{"formula": "Cu7Al2Sn", "sg": "Amm2", "xc": "r2SCAN", "electron-phonon resistivity at 300 K along the direction of highest conductivity [μΩ-cm]": 4.82, "electrical resistivity anisotropy ratio (max/min)": 1.45, "ρ_ph(77 K) from Ziman's formula with r2SCAN [μΩ-cm]": 1.00, "temperature coefficient of the phonon-limited resistivity at 300 K in r2SCAN [% per K]": 0.361, "electron transport lifetime τ_tr at 300 K (Drude model, r2SCAN) [fs]": 14.5, "ħω_p (r²SCAN) [eV]": 7.51}
{"formula": "NaOs2Si2", "sg": "I4/mmm", "xc": "PBEsol", "electron-phonon resistivity at 300 K along the direction of highest conductivity [μΩ-cm]": 13.12, "electrical resistivity anisotropy ratio (max/min)": 9.38, "electron-phonon resistivity at 77 K in the Ziman approximation [μΩ-cm]": 2.83, "phonon-limited TCR at 300 K [% per K]": 0.38, "electron momentum relaxation time at 300 K (Drude model) [fs]": 16.5, "unscreened plasma energy ħω_p calculated with the PBEsol functional [eV]": 3.99}
{"formula": "ZrBeSi", "sg": "P-6m2", "xc": "PBEsol", "electron-phonon resistivity at 300 K along the direction of highest conductivity [μΩ-cm]": 11.48, "electrical resistivity anisotropy ratio (max/min)": 1.15, "electron-phonon resistivity at 77 K in the Ziman approximation [μΩ-cm]": 1.04, "phonon-limited TCR at 300 K [% per K]": 0.436, "electron momentum relaxation time at 300 K (Drude model) [fs]": 64.5, "unscreened plasma energy ħω_p calculated with the PBEsol functional [eV]": 2.46}
{"formula": "TiP", "sg": "P63/mmc", "xc": "PBEsol", "electron-phonon resistivity at 300 K along the direction of highest conductivity [μΩ-cm]": 21.95, "electrical resistivity anisotropy ratio (max/min)": 1.23, "electron-phonon resistivity at 77 K in the Ziman approximation [μΩ-cm]": 1.75, "phonon-limited TCR at 300 K [% per K]": 0.42, "electron momentum relaxation time at 300 K (Drude model) [fs]": 25.5, "unscreened plasma energy ħω_p calculated with the PBEsol functional [eV]": 2.86}
{"formula": "PtCdIn", "sg": "F-43m", "xc": "PBEsol", "electron-phonon resistivity at 300 K along the direction of highest conductivity [μΩ-cm]": 5.45, "electrical resistivity anisotropy ratio (max/min)": 1.00, "line resistivity at 8 nm linewidth and 300 K (square cross-section) [μΩ-cm]": 17.8}
{"formula": "Ti5Al2C3 MAX phase", "xc": "r2SCAN", "electron-phonon resistivity at 300 K along the direction of highest conductivity [μΩ-cm]": 11.27, "electrical resistivity anisotropy ratio (max/min)": 6.99, "ρ_ph(77 K) from Ziman's formula with r2SCAN [μΩ-cm]": 0.96, "temperature coefficient of the phonon-limited resistivity at 300 K in r2SCAN [% per K]": 0.452, "electron transport lifetime τ_tr at 300 K (Drude model, r2SCAN) [fs]": 26.0, "ħω_p (r²SCAN) [eV]": 3.45}
{"formula": "SrRh2Ge2", "sg": "I4/mmm", "xc": "PBEsol", "electron-phonon resistivity at 300 K along the direction of highest conductivity [μΩ-cm]": 10.06, "electrical resistivity anisotropy ratio (max/min)": 1.98, "electron-phonon resistivity at 77 K in the Ziman approximation [μΩ-cm]": 2.48, "phonon-limited TCR at 300 K [% per K]": 0.36, "electron momentum relaxation time at 300 K (Drude model) [fs]": 20.0, "unscreened plasma energy ħω_p calculated with the PBEsol functional [eV]": 4.04}
{"formula": "CuS", "sg": "P-3m1", "xc": "PBEsol", "electron-phonon resistivity at 300 K along the direction of highest conductivity [μΩ-cm]": 25.15, "electrical resistivity anisotropy ratio (max/min)": 1.85, "electron-phonon resistivity at 77 K in the Ziman approximation [μΩ-cm]": 5.03, "phonon-limited TCR at 300 K [% per K]": 0.37, "electron momentum relaxation time at 300 K (Drude model) [fs]": 11.8, "unscreened plasma energy ħω_p calculated with the PBEsol functional [eV]": 3.73, "measured": "CuS (P63/mmc): plasma energy = 4.5 eV (nanostructure, Drude fit)"}
{"formula": "Fe3Sn2Ge", "sg": "P6/mmm", "xc": "PBEsol", "electron-phonon resistivity at 300 K along the direction of highest conductivity [μΩ-cm]": 9.96, "mean spin polarisation of the phonon-limited current [%]": 38, "abs(mean current spin polarization), e–ph scattering only [%]": 38, "highest spin polarisation of the phonon-limited conductivity along any direction [%]": 50}
{"formula": "LiNi4Sn5", "sg": "P-6m2", "xc": "r2SCAN", "electron-phonon resistivity at 300 K along the direction of highest conductivity [μΩ-cm]": 7.51, "electrical resistivity anisotropy ratio (max/min)": 15.35, "ρ_ph(77 K) from Ziman's formula with r2SCAN [μΩ-cm]": 1.97, "temperature coefficient of the phonon-limited resistivity at 300 K in r2SCAN [% per K]": 0.354, "electron transport lifetime τ_tr at 300 K (Drude model, r2SCAN) [fs]": 14.9, "ħω_p (r²SCAN) [eV]": 5.49}
{"formula": "ScAuGe", "sg": "P63mc", "xc": "PBEsol", "electron-phonon resistivity at 300 K along the direction of highest conductivity [μΩ-cm]": 41.34, "electrical resistivity anisotropy ratio (max/min)": 2.87, "line resistivity at 8 nm linewidth and 300 K (square cross-section) [μΩ-cm]": 179.0}
{"formula": "YAlGe", "sg": "Cmcm", "xc": "PBEsol", "electron-phonon resistivity at 300 K along the direction of highest conductivity [μΩ-cm]": 14.83, "electrical resistivity anisotropy ratio (max/min)": 1.86, "electron-phonon resistivity at 77 K in the Ziman approximation [μΩ-cm]": 2.57, "phonon-limited TCR at 300 K [% per K]": 0.37, "electron momentum relaxation time at 300 K (Drude model) [fs]": 15.9, "unscreened plasma energy ħω_p calculated with the PBEsol functional [eV]": 4.05}
{"formula": "delafossite PdRhO2", "xc": "PBEsol", "electron-phonon resistivity at 300 K along the direction of highest conductivity [μΩ-cm]": 7.00, "electrical resistivity anisotropy ratio (max/min)": 114.29, "electron-phonon resistivity at 77 K in the Ziman approximation [μΩ-cm]": 1.91, "phonon-limited TCR at 300 K [% per K]": 0.36, "electron momentum relaxation time at 300 K (Drude model) [fs]": 43.0, "unscreened plasma energy ħω_p calculated with the PBEsol functional [eV]": 3.30}
{"formula": "RhPdH4", "sg": "P4/mmm", "xc": "PBEsol", "electron-phonon resistivity at 300 K along the direction of highest conductivity [μΩ-cm]": 20.25, "electrical resistivity anisotropy ratio (max/min)": 1.04, "electron-phonon resistivity at 77 K in the Ziman approximation [μΩ-cm]": 3.31, "phonon-limited TCR at 300 K [% per K]": 0.47, "electron momentum relaxation time at 300 K (Drude model) [fs]": 8.4, "unscreened plasma energy ħω_p calculated with the PBEsol functional [eV]": 5.30}
{"formula": "B2 NiAl", "xc": "PBEsol", "electron-phonon resistivity at 300 K along the direction of highest conductivity [μΩ-cm]": 5.55, "electrical resistivity anisotropy ratio (max/min)": 1.00, "electron-phonon resistivity at 77 K in the Ziman approximation [μΩ-cm]": 0.79, "phonon-limited TCR at 300 K [% per K]": 0.371, "electron momentum relaxation time at 300 K (Drude model) [fs]": 16.9, "unscreened plasma energy ħω_p calculated with the PBEsol functional [eV]": 7.23}
{"formula": "LuCuGe", "sg": "P63mc", "xc": "PBEsol", "electron-phonon resistivity at 300 K along the direction of highest conductivity [μΩ-cm]": 17.11, "electrical resistivity anisotropy ratio (max/min)": 3.16, "electron-phonon resistivity at 77 K in the Ziman approximation [μΩ-cm]": 3.62, "phonon-limited TCR at 300 K [% per K]": 0.36, "electron momentum relaxation time at 300 K (Drude model) [fs]": 38.1, "unscreened plasma energy ħω_p calculated with the PBEsol functional [eV]": 2.41}